First-principles data

CsBeF3 (Pnma) / hybrid DFT (HSE06) / average volume per atom: 19.1 Å³ per atom; vs measured: volume 18.54 Å³/atom (diffraction)
CuGeI$_{3}$ (P3m1, no. 156) / r2SCAN+D4 / mass density: 5.28 g/cm^3 / energy relative to competing phases: 36 meV per atom
AgBiS$_{2}$ (Fd$\bar{3}$m, no. 227) / DFT (PBE) / average volume per atom: 22.7 Å³ per atom; vs measured: AgBiS2 (P-3m1): volume 22.79 Å³/atom (diffraction)
monoclinic Rb$_{2}$KScF$_{6}$ / DD-r2SCANH with spin-orbit coupling / calculated energy band gap: 12.55 eV
ordered Hf$_{0.5}$Zr$_{0.5}$NbTe (P4mm, no. 99) / DFT (PBE) / E$_{form}$: -0.48 eV per atom
LaCu$_{2}$O$_{4}$ (C2/c, no. 15), start: r²SCAN / DFT (r2SCAN) / r²SCAN bandgap before the G₀W₀ correction: 0.36 eV
LaInSiO$_{5}$ (C2/c, no. 15) / hybrid DFT (HSE06) / average volume per atom: 13.2 Å³ per atom
Sr$_{2}$CrOsO$_{6}$ (P2$_{1}$/m, no. 11) / r2SCAN+U with spin-orbit coupling / θ$_{cant}$: 0.09 deg / weak FM moment per magnetic site: 0.005 Bohr magnetons
MgGaCrO$_{4}$ (P$\bar{4}$m2, no. 115) / r2SCAN+U / mass density: 4.80 g/cm^3 / energy relative to competing phases: 20 meV per atom
TaV$_{2}$B$_{6}$ (P6/mmm, no. 191) / DFT (r2SCAN) / B$_{0}$: 301 GPa
CuI (C2/m, no. 12) / vdW-DF-cx / average volume per atom: 26.9 Å³ per atom; vs measured: CuI (F-43m): volume 29.08 Å³/atom (diffraction)
RbInH$_{2}$ (I4$_{1}$/amd, no. 141) / DFT (r2SCAN) / average volume per atom: 23.2 Å³ per atom
CH$_{3}$SI (P2$_{1}$, no. 4) / r2SCAN+D4 / magnetic moment per atom: 0.00 μB/atom
TiCrSi (P4/nmm, no. 129) / DFT (PBE) / magnetic moment per atom: 0.00 μB/atom
GdTiO$_{3}$Cl (C2/m, no. 12) / DFT (r2SCAN) / E$_{form}$: -3.37 eV per atom
CaAu$_{2}$InAl (P4/nmm, no. 129) / DFT (r2SCAN) / mass density: 8.70 g/cm^3 / cohesion energy: 3.58 eV per atom / electronic density of states at the Fermi level N(E$_{F}$): 0.43 per eV per atom
K2Cu4S3 (P63/mcm) / hybrid DFT (HSE06) / calculated direct gap E$_{g}$^dir: 1.08 eV
ScTi2B2O (Cmmm) / DFT (PBE) / average volume per atom: 10.9 Å³ per atom
KBaSb (P6$_{3}$/mmc, no. 194) / vdW-DF3-opt2 / mass density: 4.37 g/cm^3 / energy relative to competing phases: -69 meV per atom
Cs$_{2}$RaCaI$_{6}$ (P2$_{1}$/c, no. 14) / r2SCAN+rVV10 / E$_{form}$: -1.86 eV per atom
HfTi$_{7}$C (P3m1, no. 156) / DFT (r2SCAN) / E$_{form}$: -0.19 eV per atom
CsFePd$_{3}$As$_{2}$ (I4/mmm, no. 139) / DFT (r2SCAN) / calculated energy band gap: 0.00 eV
BiSCl (P6$_{3}$mc, no. 186) / r2SCAN+rVV10 / magnetic moment per atom: 0.00 μB/atom
EuMg (Cmcm, no. 63) / DFT (PBE) / mass density: 4.54 g/cm^3 / energy relative to competing phases: 55 meV per atom / cohesion energy: 1.78 eV per atom / electronic density of states at the Fermi level N(E$_{F}$): 0.88 per eV per atom
ScPtGe (Pnma, no. 62) / DFT (r2SCAN) / shear modulus μ: 53 GPa / E-modulus: 142 GPa
ThRu$_{2}$Si$_{2}$ (P4/nmm, no. 129) / DFT (r2SCAN) / magnetic moment per atom: 0.00 μB/atom
LiMoF4 (Pbcn) / r2SCAN+U / mass density: 4.18 g/cm^3 / energy relative to competing phases: 12 meV per atom
Re$_{3}$OsN (P$\bar{3}$m1, no. 164) / DFT (r2SCAN) / shear modulus μ: 232 GPa / E-modulus: 586 GPa
Ag$_{2}$TcBr$_{6}$ (R$\bar{3}$, no. 148) / r2SCAN+rVV10 / maximum atomic magnetic moment μ$_{max}$: 2.15 Bohr magnetons / saturation magnetisation μ_0M_s: 0.00 T / energetic preference for ferromagnetism over the lowest-lying alternative ordering: -19 meV per magnetic atom
K$_{2}$CaTe$_{2}$ (Ibam, no. 72) / DFT (PBE) / average volume per atom: 44.0 Å³ per atom
Li$_{2}$SiAs$_{2}$ (I$\bar{4}$2d, no. 122) / hybrid DFT (HSE06) / calculated direct gap E$_{g}$^dir: 2.09 eV
Rb$_{2}$PbThF$_{8}$ (Pm, no. 6) / an optimally tuned hybrid (PBE-based) / SR exact-exchange weight from optimal tuning: 40.3 % / spatial spread of the Wannier orbital on which the hybrid functional is tuned: 1.99 Å²